Computed values

PtNiAl$_{2}$ (#4), biaxially strained by -0.8% in the (010) plane by PBE => volume 13.6 Å³/atom
Li$_{5}$PS$_{4}$Cl$_{2}$ (#38), biaxially strained by -1% in the (001) plane by PBEsol => hole mass (harmonic mean over directions) 1.265 m_e, energy relative to the unstrained cell 0.847 meV/atom, mean in-plane stress, positive in tension -0.696 GPa
LiSb$_{2}$GaSe$_{5}$ (#156) by PBE+D3(BJ) => formation energy -0.48 eV/atom
RhCuAl$_{4}$ (#97), uniaxially strained by +3.6% along [001] by PBEsol => volume 15.2 Å³/atom
ScNbSn$_{4}$ (#97) by PET-OMat-S (machine-learned potential) => formation energy -0.20 eV/atom
Y$_{4}$Sc$_{2}$InBN$_{8}$ (#6) by PET-OMat-S (machine-learned potential) => formation energy -1.34 eV/atom
NiO (#131) by SevenNet-0 (machine-learned potential) => volume 11.6 Å³/atom [expt.: NiO (Fm-3m): volume = 9.08 Å³/atom (diffraction)]
WMoV$_{2}$O$_{8}$ (#65) by LDA => volume 10.0 Å³/atom
MoPF (P-6m2) by vdW-DF => volume 16.3 Å³/atom
Mg2Mn2Ni11In7 (C2/m) by PBE => lattice constant a 10.45 Å, lattice constant b 8.584 Å, lattice constant c 9.065 Å, β of the conventional cell 125.0 °
Ni$_{3}$Pd (#59), spin-polarized, FM by PBE => formation energy 0.05 eV/atom
HfTaAlC (#187) by PBEsol (remark: doubtful: it includes the strain energy of another functional's geometry) => energy relative to the P-3m1 order with 0% unlike pairs -30.97 meV/atom
Cd$_{2}$PI (#160), biaxially strained by +1.5% in the (0001) plane by PBEsol (remark: without LO-TO splitting) => highest zone-center phonon 303 cm-1
SrCaO$_{2}$ (#166) by MACE-MPA-0 (machine-learned potential) => shear modulus (Hill average) 61.93 GPa, Young's modulus (Hill average) 151.9 GPa, elastic constant C11 173.0 GPa, elastic constant C12 53.00 GPa, elastic constant C13 49.70 GPa, elastic constant C33 181.4 GPa
W$_{4}$Se$_{5}$Te$_{3}$ (#8), biaxially strained by +0.8% in the (100) plane by PBEsol => theoretical smallest direct gap 0.822 eV
ScGa$_{2}$PO$_{7}$ (#8), uniaxially strained by -1.5% along [010] by LDA => theoretical smallest direct gap 4.082 eV